Q: What does HSEsol give for a free-standing 2D crystal of Po2Bi2S (space group R-3m) (1-layer slab)?
A: The calculated minimum direct band gap is 1.218 eV.

Q: What does GGA-PBEsol give for ordered Cs0.75Na0.25Te(010) (space group Immm) (d_slab = 6.5 Å)?
A: The calculated minimum direct band gap is 1.034 eV.

Task: estimate the HSE06 result for a slab model of the (001) surface of Na2TiO3 (roughly 8 Å in thickness, outermost Na sites occupied by Ag).
Answer: calculated minimum direct band gap 3.907 eV

Task: estimate the HSE06 result for the (11-20) surface of HgZn3STe3 (space group P3m1) (8.5 Å film).
Answer: calculated minimum direct band gap 2.205 eV

Task: estimate the GW (G0W0@PBEsol) result for a free-standing 2D crystal of LaTlI (space group P-3m1) (2-layer).
Answer: calculated minimum direct band gap 1.708 eV

Task: estimate the HSE06 result for La2WN4(001) (space group Fddd) (d_slab = 9.8 Å).
Answer: calculated minimum direct band gap 2.201 eV

Task: estimate the r²SCAN result for the (11-20) surface of Mg2Cd3S4Te (space group R3m) (4.2 Å film).
Answer: calculated minimum direct band gap 2.751 eV

Q: What does HISS give for a sheet of Sb6S2Se2Te5 (space group C2/m) (2 layers)?
A: The calculated minimum direct band gap is 1.002 eV.

Task: estimate the rVV10 result for a free-standing 2D crystal of Tl2ZrBr6 (space group R-3) (2-layer).
Answer: calculated minimum direct band gap 2.580 eV

Q: What does HISS give for ScAsSe(001) (space group Pnma) (d_slab = 13.6 Å)?
A: The calculated minimum direct band gap is 1.320 eV.

In experiments on bulk Lu2O3 (Ia-3), the band gap is 5.5 eV (optical edge).
Q: What does HSE06 give for Lu2O3(0001) (space group R-3c) (d_slab = 9.8 Å)?
A: The calculated minimum direct band gap is 3.368 eV.

Experimentally, bulk AgCl (Fm-3m) has a smallest direct gap of 5.15 eV.
Q: What does mTASK give for AgCl(100) (space group P4_2/mnm) (d_slab = 7.1 Å)?
A: The calculated minimum direct band gap is 3.020 eV.

Q: What does HISS+SOC give for a free-standing 2D crystal of ordered PtS0.75Se0.75Te0.5 (space group Cm) (1-layer slab)?
A: The calculated minimum direct band gap is 0.937 eV.

Task: estimate the HISS result for a slab model of the (010) surface of SrWO4 (≈12-Å-thick layer, indices in the ordered crystal's lattice basis).
Answer: calculated minimum direct band gap 6.175 eV

Q: What does r²SCAN+SOC give for GaAl2P2Sb(010) (space group Cm) (d_slab = 6.0 Å)?
A: The calculated minimum direct band gap is 0.703 eV.

Q: What does HSE12 give for MgHg2SSe2 (space group Cmc21)?
A: The calculated minimum direct band gap is 1.530 eV and the orientationally averaged effective hole mass (harmonic average) is 0.337 m0.

Task: estimate the PBEsol+D3(BJ) result for a free-standing 2D crystal of La2GeI2 (space group R-3m) (3-layer).
Answer: calculated minimum direct band gap 0.155 eV

Task: estimate the HSE06 result for TlI3(001) (space group Pnma) (d_slab = 9.6 Å).
Answer: calculated minimum direct band gap 2.760 eV

Task: estimate the HSE06 result for LiHTe(110) (space group Pmc2_1) (d_slab = 7.4 Å).
Answer: calculated minimum direct band gap 3.705 eV

Q: What does HSE03 give for the (100) surface of InGa2As2Sb (space group Imm2) (6.3 Å film)?
A: The calculated minimum direct band gap is 1.084 eV.

Q: What does HSE06 give for the (010) surface of Ba2ZnNAs (space group P21/m) (8.3 Å film)?
A: The calculated minimum direct band gap is 1.353 eV.

Experimentally, LiO (P63/mmc) has an optical gap of 3.0 eV (powder, 295 K, UV/Vis diffuse reflectance).
Q: What does HSE12 give for LiO (space group P-6m2)?
A: The calculated minimum direct band gap is 5.356 eV.

Q: What does TASK give for the (110) surface of Fr5HF4 (space group I4/m) (13.7 Å film) (remark: doubtful: the result may have an error that comes from the set-up or the analysis)?
A: The calculated minimum direct band gap is 3.491 eV.

Q: What does HSE06@PBE give for the (110) surface of Zn2CdS3 (space group Cmc21) (17.5 Å film)?
A: The calculated minimum direct band gap is 3.053 eV.

Task: estimate the TM result for ScCuSnS3 (space group Cmc2_1).
Answer: calculated minimum direct band gap 1.371 eV

Task: estimate the HSE06 result for ordered Ga0.5Al0.5N(010) (space group Pna2_1) (d_slab = 9.4 Å).
Answer: calculated minimum direct band gap 3.702 eV

Task: estimate the HSE06+D3(BJ) result for SbSeCl (space group P3m1).
Answer: calculated minimum direct band gap 1.468 eV

Q: What does r²SCAN+D4 give for CdZn2O3 (space group I-4m2)?
A: The calculated minimum direct band gap is 0.558 eV.

Q: What does HSE06 give for TlAsTe2(11-20) (space group R3m) (d_slab = 4.2 Å)?
A: The calculated minimum direct band gap is 1.704 eV.

Task: estimate the HSE06 result for Li2CaAg2As2(11-20) (space group R-3m) (d_slab = 11.0 Å).
Answer: calculated minimum direct band gap 0.398 eV

Task: estimate the GGA-PBEsol result for the (001) surface of Sc2MoO6 (space group P42/mnm) (4.6 Å film).
Answer: calculated minimum direct band gap 2.021 eV

Q: What does HSE06+D3 give for a sheet of InSbS3 (space group C2/m) (2 layers)?
A: The calculated minimum direct band gap is 2.079 eV and the orientationally averaged effective hole mass (harmonic average) is 0.720 m0.